Computed values

Task: estimate the DFT-PBE result for monoclinic Ni3CoSi4 [Pm, monoclinic] (biaxial ε∥ = +1.5%, (010) plane).
Answer: N(E) within ~0.2 eV of EF 0.296 states/eV per atom, strain-induced change in total energy 1.450 meV atom⁻¹ and half-trace of the in-plane stress tensor (compression negative) 1.464 GPa

Q: What does DFT-PBEsol give for PtCd4 [Ccce] (remark: without LO-TO splitting)?
A: The highest phonon wavenumber at q = 0 (without LO–TO splitting) is 177 1/cm.

Task: estimate the MACE-MPA-0 (machine-learned potential) result for MgSb2O6 [Cmmm].
Answer: cell volume per atom 11.8 A^3/atom
When MgSb2O6 (P42/mnm) is measured, the volume is 10.97 Å³/atom (diffraction).

Task: estimate the DFT-PBEsol result for orthorhombic LaSO [Cmce, orthorhombic] (ε = +1.5% along [100], all other strain components zero).
Answer: me* 0.64 m₀

Task: estimate the DFT-PBE result for rhombohedral AlScO3 [R3c, rhombohedral] (remark: without LO-TO splitting).
Answer: highest phonon wavenumber at q = 0 (without LO–TO splitting) 683 1/cm

Task: estimate the HSE06+D3(BJ) result for monoclinic CuP2 [P21/c, monoclinic] (+0.8% [010] uniaxial strain).
Answer: computed minimum direct band gap 1.523 eV

Q: What does DFT-PBEsol give for Co3Ir [Pmm2]?
A: The crystallographic density Dx is 13.35 g/cm3, the mean NN distance is 2.496 Å, the a-axis length is 2.575 Å, the unit cell dimension b is 4.069 Å, the unit cell dimension c is 4.381 Å and the mean Co-site bond distance (CN = 12) is 2.530 Å.

Q: What does MS2 give for rock salt HfN?
A: The cell volume per atom is 11.4 A^3/atom.
In experiments on it, the volume is 11.53 Å³/atom (diffraction).

Task: estimate the MS2 result for tetragonal NiAu [P4/mmm, tetragonal].
Answer: computed VBM–CBM gap 0.00 eV

Q: What does PET-OMAD-S (machine-learned potential) give for orthorhombic CdMg3F8 [Cmmm, orthorhombic] (ε = +4.5% along [100], all other strain components zero)?
A: The strain-induced change in total energy is 12.77 meV atom⁻¹ and the longitudinal stress in uniaxial tension (+) or compression (−) is 7.105 GPa.

Q: What does Stillinger-Weber (force field) give for rhombohedral Hg2STe [R3m, rhombohedral]?
A: The single-crystal elastic constant C44 is 16.15 GPa, the Hill-averaged Poisson ratio is 0.356, the polycrystalline longitudinal elastic wave velocity vl is 3.004 km s⁻¹, the transverse sound velocity vt of the polycrystalline aggregate is 1.418 km s⁻¹ and the elastic-constant Debye temperature TD is 154.7 K.

Q: What does PET-OMat-S+D3(BJ) (machine-learned potential) give for tetragonal LiSbSe2 [I41/amd, tetragonal] (biaxial ε∥ = +1.5%, (100) plane)?
A: The strain-induced change in total energy is 3.430 meV atom⁻¹ and the half-trace of the in-plane stress tensor (compression negative) is 1.573 GPa.